Computed values

Crystal	Symmetry	Case	Theory	Remark	Magnetic moment [μB/atom]	experiment
FeCoPtNi	Pmmm	-	SCAN	-	1.54	FeCoPtNi (alloy, Fm-3m): saturation moment per atom = 1.452 μB (50 K, isothermal magnetization)
SrFeCO2	P4/mmm	+1.5% uniaxial strain along [001], other dimensions held	DFT (PBEsol)	-	0.35	-
Sr2Cu3O4I2	I4/mmm	-	DFT (PBEsol)	doubtful	0.00	-
VMoO5	Amm2	-	DFT (PBE)	-	0.09	-
NaCrN2	I-42d	+0.8% biaxial strain in the (001) plane	AM05	-	0.21	-
MnCoNi6	P4/mmm	+1.6% biaxial strain in the (001) plane	DFT (PBEsol)	-	1.14	-
Ti4Co5Ni	P4/mmm	-	DFT (PBEsol)	-	0.08	-
Fe2Te3	P-31c	-	DFT-LDA	-	0.37	-
full-Heusler MnNi2Ge	-	at 7.5 GPa	DFT (PBE)	-	0.96	-
CoPt	Pm-3m	-	revTPSS	-	1.18	CoPt (tetragonal, P4/mmm): saturation moment per atom = 1.18 μB
AgCo7O8	R-3m	-	PBE+U	-	0.00	-
VWSe4	-	two-dimensional crystal	DFT (PBEsol)	-	0.11	-